First-principles data

Measurements on bulk Cd2EuSb2 (P-3m1) find a band gap of 0.52 eV (4 K, infrared transmission edge). HSE06 predicts that the (0001) surface of Cd2EuSb2 in No. 164 (7.4 Å film) (remark: doubtful) has a computed bandgap energy of 1.07 eV.
HSE06 predicts that Cu3S8Ti3 in No. 166 has a computed bandgap energy of 0.00 eV.
HSE06 predicts that a (100)-cut slab of Ni5Pt4 (about 8 Å thick ({110} on the underlying cubic axes), with Fe for the outermost Ni) has a computed bandgap energy of 0.00 eV.
PBEsol gives CdCu2Se2SnTe2 in No. 42 a computed bandgap energy of 0.00 eV.
r2SCAN predicts that the (001) surface of Ir6NbTi5 in No. 71 (12.2 Å film) has a computed bandgap energy of 0.00 eV.
GW (G0W0 from PBE) predicts that NaH in Fm-3m has a computed bandgap energy of 6.06 eV.
PBEsol predicts that the (010) surface of ordered Ba0.2Sr0.8O in No. 12 (3.7 Å film) has a computed bandgap energy of 1.99 eV.
PBEsol gives the (100) surface of Cd4HgS4Te in Imm2 (6.4 Å film) a computed bandgap energy of 0.90 eV.
PBEsol+D3(BJ) gives the (100) surface of NaRbSe in No. 129 (7.2 Å film) a computed bandgap energy of 1.51 eV.
HSEsol gives the (100) surface of CHf5N4 in No. 12 (13.9 Å film) a computed bandgap energy of 0.00 eV.
HSEsol gives the (010) surface of GaN6Sc5 in No. 12 (14.1 Å film) a computed bandgap energy of 1.54 eV.
r2SCAN predicts that Mg2Pd3Pt in No. 65 has a computed bandgap energy of 0.00 eV.
r2SCAN gives Co2Hf2In in No. 127 a computed bandgap energy of 0.00 eV.
optB88-vdW predicts that the (110) surface of CNZr4 in No. 109 (5.4 Å film) has a computed bandgap energy of 0.00 eV.
optB88-vdW predicts that BaBr5PSr3 in No. 44 has a computed bandgap energy of 2.10 eV.
HSE06 gives IrSiY2 in No. 38 a computed bandgap energy of 0.00 eV.
PBEsol+U+SOC gives Al3CuNd in No. 107 a computed bandgap energy of 0.00 eV.
HISS gives the (100) surface of Mn4Si2Y in No. 65 (9.6 Å film) a computed bandgap energy of 0.00 eV.
r2SCAN predicts that the (001) surface of La2Mg in No. 63 (11.4 Å film) has a computed bandgap energy of 0.00 eV.
HSE06 predicts that the (010) surface of Ca3Pd2Sn3 in No. 12 (6.9 Å film) has a computed bandgap energy of 0.00 eV.
r2SCAN+D3(BJ) gives an ultrathin sheet of AsCo2Te2 in No. 194 (3 layers) a computed bandgap energy of 0.00 eV.
HSE06 predicts that the (10-10) surface of CoW in No. 166 (5.4 Å film) has a computed bandgap energy of 0.00 eV.
HSEsol gives the (100) surface of SSb4Sc5 in No. 139 (8.1 Å film) a computed bandgap energy of 0.00 eV.
HSE06 gives the (101) surface of ScZr4In5 in P4/mmm (9.3 Å film) a computed bandgap energy of 0.00 eV.
HSE06 gives Au4In2SnSb in Pmm2 a computed bandgap energy of 0.00 eV.
HSE12s gives the (010) surface of Ca5MgS6 in No. 12 (17.7 Å film) a computed bandgap energy of 3.36 eV.
PBEsol gives the (100) surface of Ag4Zn5 in No. 139 (4.1 Å film) a computed bandgap energy of 0.00 eV.
PBEsol predicts that a (010) film of Sc2PtPdGa4 (about 8 Å thick (on the ordered crystal's own axes), with Al for the outermost Ga) has a computed bandgap energy of 0.00 eV.
M11-L gives HfTe8TiWZr in No. 5 a computed bandgap energy of 0.00 eV.
r2SCAN predicts that Mo3Re2S10 in No. 8 has a computed bandgap energy of 0.00 eV.
SCAN+rVV10 gives an ultrathin sheet of scandium oxide bromide in No. 59 (2 layers) a computed bandgap energy of 3.79 eV.
When CaTaNO2 (orthorhombic perovskite, Pnma) is measured, the band gap is 2.4 eV (powder, diffuse reflectance). HSEsol gives CaTaNO2 in I4/mcm a computed bandgap energy of 2.25 eV.